Calculated properties

DFT-PBE gives Al3InP4 (space group P-43m) (-0.5% uniaxial strain along [001]) a calculated lowest direct band-gap energy E_dir of 1.712 eV.
DFT-PBEsol gives Sc3InAlN5 (space group Cm) (+2.4% biaxial strain in the (100) plane) a harmonic mean of the directional hole effective masses of 0.590 m_e.
RPBE gives hexagonal YRu₃SnSi (space group P-6m2, no. 187) ((0001)-plane biaxial strain: +2.4%) a net magnetization of 0.1 μB/atom.
DFT-PBEsol predicts that orthorhombic BaSrRu₂O₆ (space group Amm2, no. 38) has a maximum distance from Sr to its first-shell neighbors of 2.593 Å.
LDA (VWN) predicts that tetragonal Au₆InSn (space group P4/mmm, no. 123) has a DOS near EF (about ±0.2 eV) of 0.339 states/eV per atom.
PBE+D4 gives rhombohedral As₂SeTe₂ (space group R3m, no. 160) (remark: doubtful: the gap is so narrow that the bands may be inverted) a harmonic mean of the directional hole effective masses of 0.033 m_e.
DFT-PBE gives a sheet of CdZnCl₄ a conduction-band effective mass of 0.45 m_e.
DFT-PBE gives cubic YSn₃ a lowest Γ-point phonon frequency excluding acoustic modes (imaginary reported as negative) of 71.76 1/cm.
SevenNet-l3i5 (machine-learned potential) gives cubic Nb₃Sb (space group Pm-3n, no. 223) ((001)-plane biaxial strain: +1.6%) an atomic volume of 19 Å3/atom. Measurements on unstrained Nb3Sb (Pm-3n) find a volume of 18.19 Å³/atom (diffraction).
HSE06@PBE predicts that monoclinic HfS₃ (hafnium trisulfide) (space group P2₁/m, no. 11) has a calculated energy gap of 2.1 eV. Measurements on HfS3 (P21/m) find an optical gap of 2.8 eV (ZrSe3 type, optical absorption).
LAK predicts that gamma-brass Co₂Zn₁₁ (remark: doubtful) has a DOS near EF (about ±0.4 eV) of 0.390 states/eV per atom.
DFT-PBEsol predicts that Mg2STe (space group P3m1) (+1% biaxial strain in the (0001) plane) has a lowest Γ-point phonon frequency excluding acoustic modes (imaginary reported as negative) of 29.47 1/cm, an average electronic part of the relative permittivity of 5.080 and a direction-averaged n(0) of 2.254.